Calculated properties

Al1 Ga2 N4 Sc1 [P-42m, tetragonal] by revTPSS → volume 12.0 Å³ per atom
Al1 As2 Br2 V1 [I-4m2, tetragonal], biaxial ε∥ = +1%, (001) plane by PBEsol (remark: doubtful) → volume 22.3 Å³ per atom
MoSi2-type Hf2Cu [I4/mmm], +2.4% uniaxial strain along [001] by r²SCAN → volume 18.7 Å³ per atom; vs expt.: unstrained Hf2Cu (I4/mmm): volume 18.64 Å³/atom (diffraction)
Cd1 Te2 Zn1 [P3m1, trigonal] by Stillinger-Weber (force field) → volume 31.0 Å³ per atom
Ag3 Cu2 Pd1 Sn2 [Pm, monoclinic], biaxial ε∥ = -0.5%, (100) plane by PBEsol → volume 16.3 Å³ per atom
Cl1 Cs1 F1 Rb1 [P4mm, tetragonal], uniaxial strain ∥ [110]: +1% by vdW-DF-cx → volume 33.8 Å³ per atom
Ni1 O1 [P4₂/mmc, tetragonal], uniaxial strain ∥ [100]: +1% by SevenNet-l3i5 (machine-learned potential) → volume 11.5 Å³ per atom; vs expt.: unstrained Ni1 O1 (Fm-3m): volume 9.08 Å³/atom (diffraction)
Cl3 K1 Na2 [Immm, orthorhombic], uniaxial strain ∥ [100]: +3% by PBEsol → volume 25.0 Å³ per atom
C4 Nb3 Ta1 [C2/m, monoclinic], at a pressure of 4.5 GPa by PET-MAD-S 1.6 (machine-learned potential) → volume 11.1 Å³ per atom
MoH6 [Im-3m] by rev-vdW-DF2 → volume 6.9 Å³ per atom
marcasite FeS₂, uniaxial strain ∥ [001]: +1.6% by PET-OMat-S (machine-learned potential) → volume 13.7 Å³ per atom; vs expt.: unstrained FeS2 (Pnnm): volume 13.61 Å³/atom (diffraction)
HfSnTi2O8 [P2] by PBE → volume 13.0 Å³ per atom